Computed values

Bi2Al4O9 (Pbam) / r2SCAN+D3(BJ)-ATM / calculated widest DOS gap near the Fermi level EF 3.283 eV / calculated energy gap between occupied and unoccupied states 3.283 eV
HfSn3S7Se (R3m) / HISS+SOC / calculated widest DOS gap near the Fermi level EF 1.735 eV / calculated energy gap between occupied and unoccupied states 1.735 eV
β-zirconium(IV) molybdate, Ta_{Mo} center, 1 in every 8 substituted / HSE06 hybrid DFT (remark: doubtful) / calculated widest DOS gap near the Fermi level EF 2.834 eV
InGaAlN3 (Cc) / CAM-B3LYP / calculated widest DOS gap near the Fermi level EF 5.921 eV / calculated energy gap between occupied and unoccupied states 5.921 eV
SnZrCl6 (R-3), Ge_{Sn} center, 1 in every 4 substituted / HSE06 hybrid DFT (remark: doubtful: the cells may differ in a second way, such as a distortion that only some of them made, so their differences needn't come from the stated change) / calculated widest DOS gap near the Fermi level EF 3.693 eV / calculated energy gap between occupied and unoccupied states 3.693 eV
HgZnS2 (R3m), neutral Vac_{S} center (next to 1 Hg and 3 Zn), simulation box of 28 atoms / DFT (PBEsol) / calculated widest DOS gap near the Fermi level EF 0.846 eV / calculated energy gap between occupied and unoccupied states 0.846 eV
Cs2Hg3Sn2S8 (P-1), Ga_{Hg} center (3-fold site), 1 in every 6 substituted / HSE06 hybrid DFT / calculated widest DOS gap near the Fermi level EF 2.248 eV / calculated energy gap between occupied and unoccupied states 0.000 eV
rhombohedral double perovskite Ba2BiTaO6 / r2SCAN meta-GGA / calculated widest DOS gap near the Fermi level EF 2.905 eV / calculated energy gap between occupied and unoccupied states 2.905 eV [lab value: Ba2BiTaO6 (R-3): band gap = 3.2 eV (film, 40 nm, optical absorption)]
BeHg2Te3 (Cm), Cd_{Hg} center, 1 in every 12 substituted / HSE06 hybrid DFT / calculated widest DOS gap near the Fermi level EF 1.224 eV / calculated energy gap between occupied and unoccupied states 1.224 eV
KAs4O6Br (P6/mmm), neutral Br_{i} center, simulation box of 36 atoms / BLYP+D3 / calculated widest DOS gap near the Fermi level EF 2.191 eV / calculated energy gap between occupied and unoccupied states 0.469 eV
Zn3GaAlN4 (Cc), Ge_{Al} center, 25% Ge doping / r2SCAN meta-GGA / calculated widest DOS gap near the Fermi level EF 0.961 eV / calculated energy gap between occupied and unoccupied states 0.000 eV
antiferrodistortive strontium titanium oxide, Nb_{Ti} center, 1 in every 8 substituted / DFT (PBEsol) / calculated widest DOS gap near the Fermi level EF 2.016 eV / calculated energy gap between occupied and unoccupied states 0.000 eV [lab value: undoped SrTiO3 (perovskite, I4/mcm): band gap = 3.26 eV (single crystal, 3 K, optical absorption)]